Simulation summary

jadarite LiNaHSiB3O8 by BEEF-vdW => bulk modulus 58 GPa
zincblende AlAs by SCAN => bulk modulus 76 GPa [expt.: bulk modulus 77 GPa (zincblende)]
rock-salt HfN (Fm-3m) by optB88-vdW => bulk modulus 278 GPa [expt.: bulk modulus 260 GPa]
hcp Re (P6_3/mmc, no. 194), single point on the r2SCAN geometry by RPA => bulk modulus 369 GPa [expt.: bulk modulus 365 GPa (hcp)]
cubic SnMg2 by PBE+D3 => bulk modulus 45 GPa [expt.: bulk modulus 41 GPa]
dolomite CaMgC2O6 (R-3, no. 148) by PBE, Reuss's bound, as under hydrostatic pressure => bulk modulus 84 GPa [expt.: bulk modulus 94 GPa (single crystal, single-crystal X-ray compression)]
monoclinic CaSi2O5 by MS2 => bulk modulus 177 GPa [expt.: bulk modulus 178.2 GPa (titanite A2/a, isothermal, A2/a phase stable above about 0.2 GPa, K' fixed at 4, high-pressure X-ray diffraction)]
chalcopyrite SnCdAs2 by rVV10 => bulk modulus 47 GPa
zinc-blende ZnSe (F-43m) by AM05 => bulk modulus 62 GPa [expt.: bulk modulus 62.5 GPa]
sillenite-type Bi12GeO20 by PBE0 => bulk modulus 58 GPa [expt.: bulk modulus 63 GPa (powder, synchrotron X-ray diffraction under pressure)]
C15 CaAl2 (Fd-3m) by vdW-DF-cx => bulk modulus 59 GPa [expt.: bulk modulus 47 GPa]
perovskite SnCaO3 by LAK => bulk modulus 161 GPa [expt.: bulk modulus 163 GPa (high-pressure diffraction)]
matlockite-type PbBrF by r2SCAN0, Reuss's bound, as under hydrostatic pressure => bulk modulus 33 GPa
β-HfB2O5 by GGA-PBE => bulk modulus 218 GPa [expt.: bulk modulus 223 GPa (single crystal, synchrotron single-crystal X-ray diffraction in a diamond anvil cell)]
Sr (Fm-3m) by MS2 => bulk modulus 12 GPa [expt.: bulk modulus 12 GPa (fcc)]
Y3Fe5O12 (Ia-3d) by HSE06 hybrid DFT => bulk modulus 164 GPa [expt.: bulk modulus 163.1 GPa (garnet, single crystal, 298 K, from single-crystal stiffnesses)]
NZP-type RbTi2P3O12 by vdW-DF-cx, Reuss's bound, as under hydrostatic pressure => bulk modulus 113 GPa [expt.: bulk modulus 104 GPa (R-3c, single crystal, high-pressure single-crystal XRD)]
α-BeH2 (Ibam, no. 72) by PBE0 => bulk modulus 25 GPa
cubic NbC by DFT-LDA => bulk modulus 335 GPa [expt.: bulk modulus 296 GPa]
bixbyite In2O3 (Ia-3, no. 206) by rev-vdW-DF2 => bulk modulus 151 GPa [expt.: bulk modulus 194 GPa (powder, XRD equation of state)]
half-Heusler SnNiTi by vdW-DF-cx => bulk modulus 137 GPa [expt.: bulk modulus 124.9 GPa]
terbium iron garnet (Fe5Tb3O12) by r2SCANh => bulk modulus 173 GPa
YAG (Y3Al5O12) (Ia-3d) by B3LYP => bulk modulus 178 GPa [expt.: bulk modulus 178.2 GPa (ceramic)]
face-centered cubic Ir by OFR2 => bulk modulus 384 GPa [expt.: bulk modulus 362 GPa]
antifluorite Na2S by PET-OMAD, Reuss's bound at 300 K, on a structure that the potential relaxed and DFT didn't => bulk modulus 27 GPa [expt.: bulk modulus 49.4 GPa (antifluorite, isothermal, literature value used as model input)]
LiF (Fm-3m, no. 225) by revPBE => bulk modulus 58 GPa [expt.: bulk modulus 67.1 GPa]
Eu (Im-3m, no. 229) by vdW-DF2 => bulk modulus 15 GPa [expt.: Eu (bcc, Im-3m): bulk modulus 8.3 GPa (300 K)]
galena (PbS) (Fm-3m) by vdW-DF-cx => bulk modulus 60 GPa [expt.: bulk modulus 52.88 GPa (galena, 298 K)]
bismuthinite (Bi2S3) (Pnma) by AM05, Reuss's bound, as under hydrostatic pressure => bulk modulus 23 GPa [expt.: bulk modulus 36.6 GPa (pressure-volume equation of state)]
perovskite KNiF3 (Pm-3m) by r2SCAN+D3 => bulk modulus 92 GPa [expt.: bulk modulus 85.1 GPa (adiabatic)]
brownmillerite Fe2Ca2O5 by AM05 => bulk modulus 125 GPa
Rb2CuCl4 (Cmce) by revTPSS => bulk modulus 14 GPa